First-principles data

* pyrite-type SiN$_{2}$, -2.4% (001) biaxial strain: DFT (LDA) computed direct gap E$_{g}$,dir 5.767 eV
* Na4H4TeSSe2 (Cm): HSE12s computed direct gap E$_{g}$,dir 3.661 eV, orientationally averaged effective hole mass (harmonic average) 1.236 m_0
* KLiZnO2 (P3m1): B1WC computed direct gap E$_{g}$,dir 3.213 eV
* chalcopyrite CdGeP$_{2}$ (I$\bar{4}$2d, #122): LAK computed direct gap E$_{g}$,dir 1.733 eV [experimental value: band gap = 1.72 eV]